Simulation summary

Compound; Symmetry; Case; Functional; Remark; Result; experiment
Al2SrP2; #166; -; CAM-B3LYP; -; calculated band gap 3.26 eV; -
L12 Rh3V; -; -1.5% uniaxial strain along [111]; r2SCAN; -; "N(E) within ~0.2 eV of EF 0.549 states/eV per atom; average Fermi velocity 5.156 10⁵ m/s; E(ε) − E(0) 4.931 meV atom⁻¹; uniaxial stress (+ tensile, − compressive) -7.909 GPa"; -
Zn2BeCdS4; #160; -; PBEsol; -; Debye temperature from elastic wave velocities 338.7 K; -
BeRb2Cs2AsP; #160; +2.25% biaxial strain in the (0001) plane, other dimensions held; r2SCAN+D3(BJ)-ATM; without LO-TO splitting; ω_max(Γ) 825 cm^-1; -
cubic double perovskite strontium aluminum tantalate; -; at 10 GPa; HSE06; -; calculated minimum direct energy gap 5.279 eV; -
r-BN; R3m; -3% uniaxial strain along [11-20]; r2SCAN+rVV10; -; "E(ε) − E(0) 23.30 meV atom⁻¹; uniaxial stress (+ tensile, − compressive) -28.65 GPa"; -
wurtzite gallium(III) nitride; -; -; LDA; without LO-TO splitting; ω_max(Γ) 697 cm^-1; highest zone-centre phonon = 692 cm⁻¹ (300 K, inelastic x-ray scattering)
ZrTiHf2N4; #10; -; TM; -; average volume per atom 11.2 A^3/atom; -